Simulation summary

WS3 [P4/nmm], at a pressure of 4.5 GPa by GFN1-xTB (tight binding) (remark: doubtful: it relaxed to a cell whose proportions differ from the given one's by over 8%) -> V/N 24.6 Å³ per atom
wurtzite MgO [P63mc] by rigid-ion Morse (force field) -> V/N 12.1 Å³ per atom [experimental value: MgO (Fm-3m): volume 9.44 Å³/atom (diffraction)]
NbKS3 [R3m] by rSCAN -> V/N 23.8 Å³ per atom
ordered CdS0.5Se0.5 [P3m1], P3m1 chemical order, 17% hetero-pairs by RPBE -> V/N 29.2 Å³ per atom